Simulation summary

GFN1-xTB (tight binding) gives Ga3AlP2As2 (Pmm2) (at 1 GPa) a volume per atom of 22.3 Å³/atom. When unstrained TiN (Fm-3m) is measured, the volume is 9.49 Å³/atom (diffraction). r²SCAN-L predicts that TiN (-1.2% biaxial strain in the (111) plane) has a volume per atom of 9.4 Å³/atom. hybrid DFT (HSE06) gives V2IrC (R3m) a volume per atom of 11.2 Å³/atom. In the lab, PbO (P4/nmm) shows a volume of 19.63 Å³/atom (78 K, diffraction). hybrid DFT (HSE06) predicts that cubic PbO (P213) has a volume per atom of 20.2 Å³/atom. DFT-PBEsol gives D019 TiAl3 a volume per atom of 15.5 Å³/atom. OFR2 gives rhombohedral La4Hf (R-3m) (at 2 GPa) a volume per atom of 29.4 Å³/atom. PET-MAD-S 1.6 (machine-learned potential) predicts that tetragonal TaAu4 (I4/m) has a volume per atom of 17.3 Å³/atom. MACE-MPA-0 (machine-learned potential) gives rhombohedral CaIn2B2O7 (R32) (at 2 GPa) a volume per atom of 16.1 Å³/atom.